Calculated properties

At the r²SCAN level, a (103)-oriented ZrFe2Si2 surface [#139] (no spin) shows a work function of 4.8 eV.
According to r²SCAN, a (100)-oriented Ga2AlN3 surface [#36] has an ionization energy of 6.1 eV.
At the r²SCAN level, a (101)-oriented FeAl surface [#123] (remark: on (101), O next to Al, H to Al and Fe) shows a barrier to splitting gaseous H2O in r2SCAN of 0.20 eV, a barrier to splitting adsorbed H2O in r2SCAN of 0.54 eV and a transition-state energy for splitting H2O in r2SCAN of 0.202 eV.
In experiments on PtAs2 (Pa-3), the formation enthalpy is -176 kJ/mol (give or take 0.051, at 298 K, from decomposition pressures by torsion effusion). At the r²SCAN level, PtAs2 [#205] shows a formation energy of -0.6 eV per atom.
According to r²SCAN+rVV10, CdAsO2Cl [#11] has a volume of 17 Å³ per atom.
At the r²SCAN level, the (11-20) surface of Li3LaPt2 [P6/mmm] shows a surface energy of 0.9 J/m².
According to r²SCAN+rVV10, the (111) surface of Co2Te3O8 [C2/c] has a surface energy of 0.6 J/m².
At the HSE level, K2BrCl [#166] shows a calculated band gap of 5.9 eV.
At the r²SCAN+rVV10 level, a (10-12)-oriented LiSrP surface [#194] shows a surface energy of 0.9 J/m².
At the r²SCAN level, the (111) surface of ScZrOs2 [Fm-3m] shows a surface energy of 2.8 J/m².
According to r²SCAN+rVV10, C6O2F4 [#14] has a bulk modulus of 15 GPa.
At the r²SCAN level, BaSb2O6 [#162] (gap: HSE06, wavelength: 589, thickness: 500) shows a calculated Kane energy of the transition across the least direct gap of 0.01 eV.